Simulation summary

DFT (r2SCAN) gives Ca4OCl6 [P63mc] an ε∞ of 3.09, an ionic permittivity of 6.66, an index of refraction of 1.76, a Δn of 0.010, a reflectance R (hν < Eg) of 0.076 and an electronic dipole polarizability of 23.8 Å³ per formula unit.

r2SCAN and r2SCAN+rVV10 gives Bi₂S₃ [R3̄c] an ε∞ of 11.9, an ionic permittivity of 66.9, an index of refraction of 3.45, a Δn of 0.042, a reflectance R (hν < Eg) of 0.303 and an electronic dipole polarizability of 25.6 Å³ per formula unit. In the lab, Bi2S3 (orthorhombic, Pnma) shows an electronic permittivity of 10.9.

r2SCAN and r2SCAN+rVV10 gives Cs₃BiSe₃ [P2₁3] an ε∞ of 4.05, an ionic permittivity of 3.60, an index of refraction of 2.01, a Δn of 0.000, a reflectance R (hν < Eg) of 0.113 and an electronic dipole polarizability of 35.2 Å³ per formula unit.

hybrid DFT (HSE06) predicts that BaCuAs [P-6m2] has an ε∞ of 10.3, an index of refraction of 3.21, a Δn of 0.462, a reflectance R (hν < Eg) of 0.276 and an electronic dipole polarizability of 13.3 Å³ per formula unit.

DFT (r2SCAN) gives Li₂CuSb [F4̄3m] an ε∞ of 14.7, an ionic permittivity of 7.46, an index of refraction of 3.83, a Δn of 0.000, a reflectance R (hν < Eg) of 0.343 and an electronic dipole polarizability of 12.2 Å³ per formula unit.

hybrid DFT (HSE06) gives BaTa₂V₂O₁₁ [R3̄m] an ε∞ of 3.82, an index of refraction of 1.95, a Δn of 0.092, a reflectance R (hν < Eg) of 0.104 and an electronic dipole polarizability of 29.1 Å³ per formula unit.

hybrid DFT (HSE06) gives TlAlF₄ [I4/mcm] an ε∞ of 2.66, an index of refraction of 1.63, a Δn of 0.106, a reflectance R (hν < Eg) of 0.058 and an electronic dipole polarizability of 7.02 Å³ per formula unit.

hybrid DFT (HSE06) predicts that MgZnTi₂O₆ [R3] has an ε∞ of 4.46, an index of refraction of 2.11, a Δn of 0.217, a reflectance R (hν < Eg) of 0.128 and an electronic dipole polarizability of 13.1 Å³ per formula unit.

DFT (r2SCAN) gives AgInW₂O₈ [P2/c] an ε∞ of 4.98, an ionic permittivity of 8.76, an index of refraction of 2.23, a Δn of 0.135, a reflectance R (hν < Eg) of 0.145 and an electronic dipole polarizability of 20.6 Å³ per formula unit.

r2SCAN+U and HSE06 predicts that Mg₁₄ZnFeO₁₆ [Pmmm] has an ε∞ of 3.17, an ionic permittivity of 7.51, an index of refraction of 1.78, a Δn of 0.014, a reflectance R (hν < Eg) of 0.079 and an electronic dipole polarizability of 30.1 Å³ per formula unit.

hybrid DFT (HSE06) gives Sr₂CaV₂O₈ [R3̄m] an ε∞ of 3.49, an index of refraction of 1.87, a Δn of 0.018, a reflectance R (hν < Eg) of 0.092 and an electronic dipole polarizability of 19.3 Å³ per formula unit.

r2SCAN and PBEsol+U predicts that SrGaIrO₅ [C2/c] has an ε∞ of 11.6, an ionic permittivity of 10.6, an index of refraction of 3.40, a Δn of 1.343, a reflectance R (hν < Eg) of 0.298 and an electronic dipole polarizability of 19.4 Å³ per formula unit.

hybrid DFT (HSE06) predicts that double perovskite Sm₂CoMnO₆ has an ε∞ of 5.66, an index of refraction of 2.38, a Δn of 0.041, a reflectance R (hν < Eg) of 0.166 and an electronic dipole polarizability of 16.5 Å³ per formula unit.

hybrid DFT (HSE06) gives MgV₃O₉ [C2/c] an ε∞ of 4.12, an index of refraction of 2.03, a Δn of 0.558, a reflectance R (hν < Eg) of 0.116 and an electronic dipole polarizability of 25.2 Å³ per formula unit.

hybrid DFT (HSE06) gives BaPdF₆ [R3̄] an ε∞ of 2.53, an index of refraction of 1.59, a Δn of 0.018, a reflectance R (hν < Eg) of 0.052 and an electronic dipole polarizability of 10.1 Å³ per formula unit.

hybrid DFT (HSE06) predicts that B1 NaCl has an ε∞ of 2.40, an index of refraction of 1.55, a Δn of 0.000, a reflectance R (hν < Eg) of 0.046 and an electronic dipole polarizability of 3.34 Å³ per formula unit. As measured, it has an electronic permittivity of 2.25 (NaCl structure, square of refractive index) and a refractive index of 1.54 (visible).

DFT (r2SCAN) predicts that Pr₃Si₂O₇Cl₃ [P2₁] has an ε∞ of 3.57, an ionic permittivity of 8.96, an index of refraction of 1.89, a Δn of 0.034, a reflectance R (hν < Eg) of 0.095 and an electronic dipole polarizability of 26.5 Å³ per formula unit.

r2SCAN and r2SCAN+rVV10 gives HfTiS₄ [C2/m] an ε∞ of 10.8, an ionic permittivity of 193, an index of refraction of 3.29, a Δn of 1.163, a reflectance R (hν < Eg) of 0.285 and an electronic dipole polarizability of 22.9 Å³ per formula unit.

hybrid DFT (HSE06) gives Sr₄BiSbO [Cmcm] an ε∞ of 7.47, an index of refraction of 2.73, a Δn of 0.089, a reflectance R (hν < Eg) of 0.216 and an electronic dipole polarizability of 35.1 Å³ per formula unit.

DFT (r2SCAN) gives Bi₂ZnS₄ [C2/m] (remark: has imaginary modes) an ε∞ of 9.92, an index of refraction of 3.15, a Δn of 0.500, a reflectance R (hν < Eg) of 0.268, an electronic dipole polarizability of 29.8 Å³ per formula unit and a highest longitudinal-optic (LO) polar mode frequency of 343 cm-1.

hybrid DFT (HSE06) gives monoclinic La₂CoMnO₆ an ε∞ of 5.87, an index of refraction of 2.42, a Δn of 0.023, a reflectance R (hν < Eg) of 0.173 and an electronic dipole polarizability of 17.5 Å³ per formula unit. Experiment gives it an electronic permittivity of 3.84 (monoclinic double perovskite, ceramic, 300 K, infrared reflectivity).

hybrid DFT (HSE06) predicts that Sm₂(CN₂)₃ [C2/m] has an ε∞ of 4.06, an index of refraction of 2.02, a Δn of 0.657, a reflectance R (hν < Eg) of 0.113 and an electronic dipole polarizability of 18.0 Å³ per formula unit.

hybrid DFT (HSE06) predicts that CuInGeS₄ [I4̄] has an ε∞ of 5.90, an index of refraction of 2.43, a Δn of 0.020, a reflectance R (hν < Eg) of 0.174 and an electronic dipole polarizability of 23.2 Å³ per formula unit.

r2SCAN and r2SCAN+rVV10 predicts that NH4K5Zn4Sn5S17 [I-4m2] (remark: has imaginary modes) has an ε∞ of 3.98, an index of refraction of 2.00, a Δn of 0.100, a reflectance R (hν < Eg) of 0.110, an electronic dipole polarizability of 106 Å³ per formula unit and a highest longitudinal-optic (LO) polar mode frequency of 3437 cm-1.

hybrid DFT (HSE06) predicts that MnSc₂Se₂S₂ [Cm] has an ε∞ of 7.18, an index of refraction of 2.68, a Δn of 0.159, a reflectance R (hν < Eg) of 0.208 and an electronic dipole polarizability of 24.3 Å³ per formula unit.

r2SCAN+U and HSE06 predicts that FeAl₂TeO₈ [Cmmm] has an ε∞ of 4.67, an ionic permittivity of 8.46, an index of refraction of 2.16, a Δn of 0.352, a reflectance R (hν < Eg) of 0.135 and an electronic dipole polarizability of 15.0 Å³ per formula unit.

r2SCAN and r2SCAN+rVV10 predicts that Ba₃SeS₂ [P3̄m1] has an ε∞ of 4.55, an ionic permittivity of 7.86, an index of refraction of 2.13, a Δn of 0.002, a reflectance R (hν < Eg) of 0.131 and an electronic dipole polarizability of 26.2 Å³ per formula unit.

r2SCAN and r2SCAN+rVV10 predicts that RbAl(NH₂)₄ [P4/n] has an ε∞ of 2.71, an ionic permittivity of 4.23, an index of refraction of 1.65, a Δn of 0.031, a reflectance R (hν < Eg) of 0.060 and an electronic dipole polarizability of 11.5 Å³ per formula unit.

r2SCAN and HSE06 predicts that La₅Nb₂O₁₂ [C2/m] has an ε∞ of 4.55, an ionic permittivity of 15.9, an index of refraction of 2.13, a Δn of 0.405, a reflectance R (hν < Eg) of 0.131 and an electronic dipole polarizability of 38.4 Å³ per formula unit.

DFT (r2SCAN) predicts that La2Ti2O5Se2 [C2/m] has an ε∞ of 6.62, an ionic permittivity of 27.0, an index of refraction of 2.57, a Δn of 0.209, a reflectance R (hν < Eg) of 0.194 and an electronic dipole polarizability of 29.5 Å³ per formula unit.

hybrid DFT (HSE06) gives Ba₂V(BO₃)₂ [C2/m] an ε∞ of 3.40, an index of refraction of 1.84, a Δn of 0.124, a reflectance R (hν < Eg) of 0.088 and an electronic dipole polarizability of 14.9 Å³ per formula unit.

hybrid DFT (HSE06) gives V2O5 [Pbam] an ε∞ of 4.85, an index of refraction of 2.20, a Δn of 0.598, a reflectance R (hν < Eg) of 0.141 and an electronic dipole polarizability of 12.8 Å³ per formula unit. Experiment gives V2O5 (Pmmn) an electronic permittivity of 4 and a refractive index of 2.42.